Calculated properties

[r2SCAN+SOC] triclinic ordered GaAs0.375Sb0.625 (P1), neutral point defect Va_As (site 1 of 3), 32-atom cell: average DOS within approximately ±0.4 eV of the Fermi level = 0.107 states/eV per atom
[HSE06] tetragonal Al3ZnY4 (P4/mmm), point defect Hf_Y (next to 4 Al and 4 Zn), 6.25% Hf: average DOS within approximately ±0.4 eV of the Fermi level = 0.408 states/eV per atom
[PBEsol] Zn5Ni2La, slab model of the (010) surface, about 7 Å thick (on the ordered crystal's own axes), with Cd for the outermost Zn: calculated VBM–CBM gap = 0.00 eV
[r2SCAN+D3(BJ)-ATM] tetragonal Cu2Mg2Ca (I4/mmm): formation energy from the elements = -0.06 eV per atom
[r2SCAN] KZnSb (P-6m2): volume = 31.5 Å³/atom [observed: KZnSb (P63/mmc): volume 31.24 Å³/atom (diffraction)]
[optB88-vdW] AlTi2C MAX phase (P6_3/mmc), vanadium substituting for Al, 1 in 8: average DOS within approximately ±0.4 eV of the Fermi level = 0.543 states/eV per atom, spin polarisation in the vicinity of the Fermi level = 6.01 %, net spin magnetisation per cell = 2.645 μ_B, largest local spin magnetic moment μ_spin = 1.758 μ_B
[r2SCAN] cubic Al3Co2Si (Fd-3m), point defect Fe_Co, 1 in 8: ΔE_sub = 0.50 eV
[MACE-MPA-0 (machine-learned potential)] tetragonal Ga4Co2Mg2CaSr (P4/mmm): volume = 20.8 Å³/atom
[PBEsol] tetragonal Al2PtCo2IrTi2 (P-4m2) (remark: doubtful: the average over energy may be far from the value at the Fermi level itself, and can even change the other way): average DOS within approximately ±0.4 eV of the Fermi level = 0.624 states/eV per atom
[r2SCAN] cubic RuSr2H6(1 1 0) surface (Fm-3m), 10.6 Å film: electron affinity χ = 1.73 eV
[r2SCAN+SOC] triclinic Zn11HfMg (P-1), point defect Ag_Zn (site 5 of 7), 1 in 22: average DOS within approximately ±0.4 eV of the Fermi level = 0.227 states/eV per atom
[HISS] rhombohedral NiTeO2 (R-3m), neutral point defect Te_Ni, 32-atom cell: largest local spin magnetic moment μ_spin = 1.763 μ_B